DFT results

According to DFT-PBE, a two-dimensional structure of SnTiSe<sub>4</sub> has a length of lattice vector a of 3.635 Å, a unit cell dimension b of 6.640 Å, a ⟨d<sub>NN</sub>⟩ of 2.614 Å, a thickness between the outermost atoms of 3.159 Å and a Sn–neighbour distance averaged over the 6 closest atoms of 2.736 Å.
At the DFT-PBE level, Ga<sub>3</sub>Al<sub>2</sub>As<sub>2</sub>Sb<sub>3</sub> (#160) shows a length of lattice vector a of 4.260 Å and a lattice parameter c of 52.18 Å.
At the DFT-PBEsol level, Li<sub>2</sub>AgIn (#216) shows a length of lattice vector a of 6.485 Å. Measurements on Li2AgIn (F-43m) find a = 6.58 Å (X-ray powder diffraction).
At the DFT-PBE level, In<sub>5</sub>AlP<sub>4</sub>As<sub>2</sub> (#8) shows a length of lattice vector a of 15.59 Å, a unit cell dimension b of 4.203 Å and a lattice parameter c of 10.03 Å.
At the DFT-PBEsol level, W substituting for Ta (3-fold site) in Ta2NbN3 (P-6) (1 in 12) shows a length of lattice vector a of 5.185 Å, a lattice parameter c of 2.891 Å, a ⟨d<sub>NN</sub>⟩ (dopant site, 3-fold coordination) of 2.003 Å and a relative variation of the volume per atom of -0.246 %.
According to PBE+D3(BJ), P substituting for Te (site 1 of 2) in Mo2SSeTe2 (P3m1) (1 in 8) has a length of lattice vector a of 3.341 Å, a lattice parameter c of 12.78 Å, a ⟨d<sub>NN</sub>⟩ (dopant site, 3-fold coordination) of 2.451 Å and a relative variation of the volume per atom of -2.114 %.
According to DFT-PBEsol, tetragonal VIr (under +0.75% of biaxial strain in the (001) plane) has a length of lattice vector a of 2.741 Å and a lattice parameter c of 3.606 Å. When unstrained VIr (P4/mmm) is measured, a = 2.748, c = 3.651 Å (diffraction).
At the DFT-PBE level, a C<sub>N</sub> center (site 3 of 6) in AlGaNP (#6) (8.33% C) shows a length of lattice vector a of 6.079 Å, a unit cell dimension b of 3.496 Å, a lattice parameter c of 17.73 Å, a ⟨d<sub>NN</sub>⟩ (dopant site, 4-fold coordination) of 2.027 Å and a relative variation of the volume per atom of -0.189 %.
According to DFT-PBEsol, a B<sub>Al</sub> center (next to 9 Al and 3 Cu) in CuAl<sub>3</sub> (#12) (1 in 27) has a length of lattice vector a of 4.956 Å, a unit cell dimension b of 2.805 Å, a lattice parameter c of 8.591 Å, a ⟨d<sub>NN</sub>⟩ (dopant site, 12-fold coordination) of 2.702 Å and a relative variation of the volume per atom of -0.597 %.
At the DFT-PBE level, a K<sub>Ba</sub> center (site 1 of 2) in Ba<sub>3</sub>HfTi<sub>2</sub>O<sub>9</sub> (#25) (1 in 6) shows a length of lattice vector a of 4.070 Å, a unit cell dimension b of 12.12 Å, a lattice parameter c of 4.222 Å, a ⟨d<sub>NN</sub>⟩ (dopant site, 12-fold coordination) of 2.949 Å and a relative variation of the volume per atom of 0.003 %.
At the DFT-PBE level, a Ta<sub>Zr</sub> center (site 3 of 4) in HfZrN<sub>2</sub> (#156) (8.33% Ta) shows a length of lattice vector a of 3.162 Å, a lattice parameter c of 21.87 Å, a ⟨d<sub>NN</sub>⟩ (dopant site, 6-fold coordination) of 2.239 Å and a relative variation of the volume per atom of -0.580 %.
According to PBE+D3(BJ), a Fe<sub>Ga</sub> center (next to 1 In and 3 Se) in InGa<sub>3</sub>Se<sub>2</sub>S<sub>2</sub> (#156) (1 in 12) has a length of lattice vector a of 3.767 Å, a lattice parameter c of 15.60 Å, a ⟨d<sub>NN</sub>⟩ (dopant site, 4-fold coordination) of 2.450 Å and a relative variation of the volume per atom of -0.965 %.
According to PBE+D3(BJ), Hf<sub>2</sub>S<sub>3</sub>Se (#8) has a length of lattice vector a of 13.29 Å, a unit cell dimension b of 3.633 Å, a lattice parameter c of 6.286 Å, a ρ of 6.612 g/cm3, a ⟨d<sub>NN</sub>⟩ of 2.558 Å and a β (conventional cell) of 118.2 deg.
At the DFT-PBE level, a Mo<sub>W</sub> center in HfWO<sub>5</sub> (#51) (1 in 4) shows a length of lattice vector a of 7.445 Å, a unit cell dimension b of 3.852 Å, a lattice parameter c of 6.292 Å, a ⟨d<sub>NN</sub>⟩ (dopant site, 6-fold coordination) of 1.914 Å and a relative variation of the volume per atom of -0.254 %.
At the DFT-PBEsol level, a Se<sub>Cl</sub> center in Cs<sub>2</sub>ClBr (#123) (1 in 8) shows a length of lattice vector a of 5.895 Å, a lattice parameter c of 4.202 Å, a ⟨d<sub>NN</sub>⟩ (dopant site, 8-fold coordination) of 3.680 Å and a relative variation of the volume per atom of 0.933 %.
According to DFT-PBEsol, a Fe<sub>Ru</sub> center in fcc ruthenium (1 in 27) has a length of lattice vector a of 3.760 Å, a ⟨d<sub>NN</sub>⟩ (dopant site, 12-fold coordination) of 2.649 Å and a relative variation of the volume per atom of -0.629 %.
At the DFT-PBEsol level, an In<sub>Cd</sub> center (site 3 of 3) in Cd<sub>3</sub>HgZnTe<sub>5</sub> (#8) (1 in 9) shows a length of lattice vector a of 15.07 Å, a unit cell dimension b of 4.544 Å, a lattice parameter c of 11.14 Å, a ⟨d<sub>NN</sub>⟩ (dopant site, 4-fold coordination) of 2.854 Å and a relative variation of the volume per atom of 1.234 %.
At the DFT-PBE level, TaNbO<sub>5</sub> (#11) shows a length of lattice vector a of 3.957 Å, a unit cell dimension b of 3.854 Å, a lattice parameter c of 13.06 Å, a ρ of 5.902 g/cm3, a ⟨d<sub>NN</sub>⟩ of 1.883 Å and a β (conventional cell) of 90.04 deg.
According to DFT-r2SCAN, Ti<sub>2</sub>NbCN<sub>2</sub> (#44) has a length of lattice vector a of 3.063 Å, a unit cell dimension b of 4.309 Å and a lattice parameter c of 9.240 Å.
According to DFT-PBEsol, Si substituting for Ga in In3GaN4 (Pm) (1 in 4) has a length of lattice vector a of 5.577 Å, a unit cell dimension b of 3.418 Å, a lattice parameter c of 5.969 Å, a ⟨d<sub>NN</sub>⟩ (dopant site, 4-fold coordination) of 1.805 Å and a relative variation of the volume per atom of -0.691 %.
According to DFT-r2SCAN, MoAl<sub>5</sub> (#182) has a length of lattice vector a of 4.868 Å and a lattice parameter c of 8.831 Å. When it is measured, a = 4.912, c = 8.86 Å (diffraction).
At the DFT-PBEsol level, IrPtSi<sub>2</sub> (#11) shows a length of lattice vector a of 5.420 Å, a unit cell dimension b of 3.550 Å, a lattice parameter c of 6.035 Å, a ρ of 12.68 g/cm3, a ⟨d<sub>NN</sub>⟩ of 2.408 Å and a β (conventional cell) of 90.63 deg.
According to DFT-PBE, GeSi2 (I-4m2) has a length of lattice vector a of 3.939 Å and a lattice parameter c of 16.66 Å.
According to DFT-PBEsol, Ni<sub>2</sub>Cu<sub>2</sub>N (#123) has a length of lattice vector a of 3.770 Å and a lattice parameter c of 3.641 Å.
According to DFT-PBEsol, NaBi<sub>3</sub> (#194) has a length of lattice vector a of 6.954 Å and a lattice parameter c of 5.592 Å.
At the DFT-PBEsol level, orthorhombic SrCuO<sub>2</sub> shows a length of lattice vector a of 3.581 Å, a unit cell dimension b of 16.09 Å, a lattice parameter c of 3.915 Å, a ρ of 5.395 g/cm3, a ⟨d<sub>NN</sub>⟩ of 2.030 Å and a closest atom–atom distance of 1.886 Å. In the lab, it shows a = 3.577, b = 16.342, c = 3.918 Å (orthorhombic zigzag-chain, single crystal, Cmcm setting, on the paper's own axes) and a density of 5.32 g/cm³ (single crystal, X-ray density).
At the DFT-PBE level, a P<sub>Si</sub> center (site 1 of 5) in Ge<sub>7</sub>Si<sub>5</sub> (#8) (6.67% P) shows a length of lattice vector a of 17.36 Å, a unit cell dimension b of 3.984 Å, a lattice parameter c of 8.000 Å, a ⟨d<sub>NN</sub>⟩ (dopant site, 4-fold coordination) of 2.423 Å and a relative variation of the volume per atom of 0.172 %.
According to DFT-PBEsol, zinc chloride (#33) has a length of lattice vector a of 6.381 Å, a unit cell dimension b of 7.813 Å, a lattice parameter c of 6.102 Å, a ρ of 2.975 g/cm3, a ⟨d<sub>NN</sub>⟩ of 2.264 Å and a closest atom–atom distance of 2.263 Å. Experiment gives it a = 6.443, b = 7.693, c = 6.125 Å (X-ray diffraction, on the paper's own axes) and a density of 2.98 g/cm³ (δ, calculated from lattice parameters).
According to DFT-r2SCAN, C substituting for Ge (site 2 of 3) in Sn2Si3Ge5 (C2) (20% C) has a length of lattice vector a of 12.44 Å, a unit cell dimension b of 5.549 Å, a lattice parameter c of 8.661 Å, a ⟨d<sub>NN</sub>⟩ (dopant site, 4-fold coordination) of 2.086 Å and a relative variation of the volume per atom of -11.96 %.
According to DFT-PBE, an Al<sub>Ga</sub> center in niobium gallium carbide MAX phase (12.5% Al) has a length of lattice vector a of 3.138 Å, a lattice parameter c of 13.65 Å, a ⟨d<sub>NN</sub>⟩ (dopant site, 12-fold coordination) of 2.995 Å and a relative variation of the volume per atom of 0.067 %.
According to DFT-PBEsol, Sb substituting for Ge in GeCu2O4 (Fddd) (1 in 4) has a length of lattice vector a of 7.944 Å, a unit cell dimension b of 7.947 Å, a lattice parameter c of 9.980 Å, a ⟨d<sub>NN</sub>⟩ (dopant site, 4-fold coordination) of 1.967 Å and a relative variation of the volume per atom of 2.769 %.
At the DFT-PBE level, a Mo<sub>Ti</sub> center in ZrTi<sub>2</sub>N<sub>3</sub> (#164) (1 in 8) shows a length of lattice vector a of 3.102 Å, a lattice parameter c of 7.549 Å, a ⟨d<sub>NN</sub>⟩ (dopant site, 6-fold coordination) of 2.201 Å and a relative variation of the volume per atom of 0.337 %.